Simulation summary

Calculations on wurtzite AlN (10 GPa) with GGA-PBEsol yield a volumetric change of -4.448 %.

With GGA-PBEsol, we obtain for Ge2HfTiO6 in Pmm2 (remark: doubtful: it includes the strain energy of another functional's geometry) a heat of formation of -2.26 eV/atom.

With GGA-PBEsol, we obtain for AlScN2 in Pm a hole effective mass mh* harmonically averaged over directions of 0.455 m₀.

With PET-OMAD-S (machine-learned potential), we obtain for Ga5Sb4Bi in I-4m2 an elastic constant C44 of 32.05 GPa.

With MACE-MPA-0 (machine-learned potential), we obtain for ZnMgO2 in P3m1 a heat of formation of -2.16 eV/atom.

With PBE+rVV10L, we obtain for MoWCd2O8 in P2 (uniaxial strain ∥ [001]: +2.4%) a computed minimum vertical band gap of 2.453 eV.

Calculations on Sn3S2Te in I4/mmm with GGA-PBE yield a heat of formation of -0.31 eV/atom.

Calculations on wurtzite ZnSe in P6_3mc ((0001) biaxial strain, ε = +1.5%) with GGA-PBEsol yield a V/N of 22.9 Å^3/atom. As measured, unstrained ZnSe (P63mc) has a volume of 22.39 Å³/atom (diffraction).